DFT results

When ordered Hf0.5Zr0.5SeTe (Cm, No. 8) (+3% (100) biaxial strain) is calculated with optPBE-vdW, the cell volume per atom is 31 A^3/atom. We ran MACE-MPA-0+D3(BJ) (machine-learned potential) on CsPdO6Br (P312) and found that its cell volume per atom is 17 A^3/atom. We ran r2SCAN meta-GGA on ZnCdGe2P3As (P1) and found that its cell volume per atom is 22 A^3/atom. When Sc3As2S (P-3m1, No. 164) is calculated with TM, the cell volume per atom is 19 A^3/atom. We ran MS2 on CdPbSe2 (P4/mmm, No. 123) and found that its cell volume per atom is 26 A^3/atom. When unstrained NiMn (Pm-3m) is measured, the volume is 13.23 Å³/atom (diffraction). When beta-NiMn (+3% uniaxial deformation along [001]) is calculated with HSE06 hybrid DFT, the cell volume per atom is 13 A^3/atom. We ran MACE-MPA-0 (machine-learned potential) on Ca2AlNbO6 (I4/m, No. 87) and found that its cell volume per atom is 12 A^3/atom. When Ga2NAs (P3m1, No. 156) (+1.5% (11-20) biaxial strain) is calculated with DFT (PBEsol), the cell volume per atom is 17 A^3/atom.